Computed values

Ho2Si2O7 [Pnma] was studied in HSE06 (remark: 4f levels left out), where its calculated band-gap energy equals 6.94 eV. Within r2SCAN+U, Na2MnFeF7 [Imma] is found to have a calculated band-gap energy of 1.06 eV. PbEr2S4 [Pnma] was studied in HSE06 (remark: 4f levels left out), where its calculated band-gap energy equals 3.12 eV. When CdIn2S4 (Fd-3m) is measured, the band gap is 2.3 eV (thiospinel, powder, UV-vis/NIR diffuse reflectance). cadmoindite (cadmium thioindate) was studied in HSE06, where its calculated band-gap energy equals 2.21 eV. Within r2SCAN+rVV10, GaSF [P3m1] is found to have a calculated band-gap energy of 3.80 eV. Within HSE06, C6H6MnO6S [Pnma] is found to have a calculated band-gap energy of 3.03 eV. Sr2FeRh2 [C2/c] was studied in HSE06, where its calculated band-gap energy equals 0.00 eV. Within HSE06, RbKLiAs [R3m] is found to have a calculated band-gap energy of 0.79 eV. KEuI3 [Cmcm] was studied in HSE06, where its calculated band-gap energy equals 3.12 eV. Al4C2SeS [I-4] was studied in GW (G₀W₀@r2SCAN), where its calculated band-gap energy equals 2.72 eV. Cu6GeNbS8 [P63mc] was studied in HSE06, where its calculated band-gap energy equals 0.00 eV. Within HSE06, CaSi(BO3)2 [R-3] is found to have a calculated band-gap energy of 7.86 eV. LaZr2F11 [Ibam] was studied in HSE06, where its calculated band-gap energy equals 8.30 eV. RbAg2VBr8 [P-1] was studied in HSE06, where its calculated band-gap energy equals 0.59 eV. Ca3MgZn3 [C2/m] was studied in r2SCAN, where its calculated band-gap energy equals 0.00 eV. Ti7Zn [I4/mmm] was studied in r2SCAN, where its calculated band-gap energy equals 0.00 eV. Within r2SCAN, NiIr2Sn4 [R-3m] is found to have a calculated band-gap energy of 0.00 eV. KCdCo2Cl8 [P-1] was studied in HSE06, where its calculated band-gap energy equals 0.35 eV. Within HSE06, Cs2Pt(CN)4Br2 [C2/c] is found to have a calculated band-gap energy of 3.52 eV. Within HSE06, Li4VO4F [Cc] is found to have a calculated band-gap energy of 5.73 eV. Within r2SCAN+U+rVV10, MnIBr [P21/c] is found to have a calculated band-gap energy of 3.07 eV. Within HSE06, CaHfN2 [R-3m] is found to have a calculated band-gap energy of 1.46 eV. Within HSE06, Rb2Pa2S5 [Cmce] is found to have a calculated band-gap energy of 0.76 eV. strontium hafnium sulfide [Pmc21] was studied in HSE06, where its calculated band-gap energy equals 1.72 eV. Within HSE06, CuNiS2 [Cmc21] is found to have a calculated band-gap energy of 0.42 eV. BaLaCuCoO5 [P4mm] was studied in r2SCAN+U, where its calculated band-gap energy equals 0.40 eV. LaCuF6 [R-3] was studied in HSE06, where its calculated band-gap energy equals 4.27 eV. Within r2SCAN, TiNiCuAl [F-43m] is found to have a calculated band-gap energy of 0.00 eV. MoMn3Pd12 [P4/mmm] was studied in r2SCAN, where its calculated band-gap energy equals 0.00 eV. Within r2SCAN, La4IrAg3 [P4/mmm] is found to have a calculated band-gap energy of 0.00 eV. AgPdAuO4 [Imma] was studied in HSE06, where its calculated band-gap energy equals 1.10 eV. KCuFeSe2 [I-4m2] was studied in HSE06, where its calculated band-gap energy equals 2.18 eV.